Simulation summary

compound, symmetry, case, theory, remark, result, experimental value
TaTi2, -, "slab model of the (10-11) surface, thickness t ≈ 9 Å", WC, -, density of states within about 0.2 eV of the Fermi level 1.842 states/eV per atom, -
In4PtSr, "Cmcm, orthorhombic", -, r2SCAN, -, lattice constant a 4.586 Å; lattice constant b 17.12 Å; lattice constant c 7.527 Å; density 8.338 g/cm³; mean distance to the nearest neighbour 2.890 Å; shortest distance between two atoms 2.680 Å, -
AlCuRh2(1 1 0) slab, "Fm-3m, cubic", t_film = 8.3 Å, r2SCAN, -, mean distance to the nearest neighbour 2.522 Å; distance between the film's outermost nuclei 6.464 Å; shortest distance between two atoms 2.505 Å, -
Cs2Tl3Cl5, C2/m, "(010) surface, 4.6 Å film", HSEsol, -, ionization potential 5.9 eV, -
Fe3Ge, Pm-3m, -, r²SCAN-L, -, density of states within about 0.4 eV of the Fermi level 0.687 states/eV per atom; spin polarisation near the Fermi level -23.04 %; largest spin moment on one atom 2.382 μB, "ordered moment 2.2 μB (for Fe, magnetization and Mossbauer spectroscopy)"
ordered In0.8Ga0.2As(1 0 0) slab, "I-4m2, tetragonal", t_film = 6.4 Å, HSE06, -, surface energy 0.6 J/m², -
A15 V3Pd, Pm-3n, -, PBEsol, -, volume 13 Å³ per atom, volume 13.96 Å³/atom (diffraction)
kesterite-type copper zinc germanium sulfide, -, "Pt atom occupying a Zn lattice site (Pt_Zn), 1 out of 5", r²SCAN+rVV10, -, substitution energy 2.6 eV, -
Ge2Si9C, Cm, "Ga substituting for Si (site 3 of 5), 1 in 36", HSE06, -, theoretical gap between filled and empty levels 0.000 eV, -
ordered Cs0.5Rb0.5Cd0.5Hg0.5Sb, "P3m1, trigonal", "In atom occupying a Hg lattice site (In_Hg), 1 out of 4", r2SCAN, -, lattice constant a 4.891 Å; lattice constant c 11.45 Å; mean distance from the doped site to its 3 nearest neighbours 2.873 Å; change in volume per atom 1.117 %, -
CoI3, C2/m, -, PBEsol+DMFT, -, largest lasting moment of a d shell in the paramagnet 0.060 μB; largest instantaneous moment of a d shell 1.292 μB, -
CuScSe2, -, "slab model of the (110) surface, ~11 Å thick, indexed on the ordered crystal's axes, outermost Se replaced by S", LDA, -, ionization potential 5.3 eV, -
Co21Mn2B6, "Fm-3m, cubic", "Ga atom occupying a B lattice site (Ga_B), 1 out of 6", HSE06, doubtful: it includes the strain energy of another functional's geometry, substitution energy 1.9 eV, -
CoMo4Ta5, "P4/mmm, tetragonal", -, EAM (force field), -, shear modulus (Hill average) 78.42 GPa; Young's modulus (Hill average) 208.6 GPa; elastic constant C11 286.3 GPa; elastic constant C12 166.9 GPa; elastic constant C13 163.4 GPa; elastic constant C33 282.8 GPa, -
CsKNa2Se2, P4mm, -, optB88-vdW, -, hole mass (harmonic mean over directions) 1.136 m_e, -
Au3Pd4(0 1 0) slab, "Immm, orthorhombic", t_film = 9.9 Å, PBEsol, -, work function 5.3 eV, -
Ti4SbN2S(11-20) slab, "P-6m2, hexagonal", t_film = 4.8 Å, PBEsol, -, work function 3.9 eV, -
ZnBeTe2, "P-4m2, tetragonal", "neutral Be-site vacancy (V_Be), calculated in a cell of 32 atoms", PBEsol+D3(BJ), "doubtful: the moment doesn't fit the electron count, so bands are partly filled on this k-mesh", net spin moment of the cell 0.862 μB; largest spin moment on one atom 0.069 μB, -
Ir8W, "I4/mmm, tetragonal", -, vdW-DF3-opt1, -, density of states within about 0.2 eV of the Fermi level 0.749 states/eV per atom, -
Ti3MoN2, C2/m, "(100) surface, 4.2 Å film", r2SCAN, -, density of states within about 0.2 eV of the Fermi level 0.671 states/eV per atom, -
La2Pt2Au, P4/mbm, -, PBEsol, -, theoretical band gap 0.0 eV, -
Zr6CN2(10-10) slab, "P-31m, trigonal", t_film = 14.7 Å, r²SCAN+SOC, -, density of states within about 0.2 eV of the Fermi level 0.870 states/eV per atom, -
La6PtSe5, C2/m, "(010) surface, 19.1 Å film", r2SCAN, -, work function 2.5 eV, -
ordered Cs0.2Rb0.8I(11-20) slab, "R-3m, rhombohedral", t_film = 10.4 Å, HSE06, -, mean distance to the nearest neighbour 3.631 Å; distance between the film's outermost nuclei 8.067 Å; shortest distance between two atoms 3.593 Å, -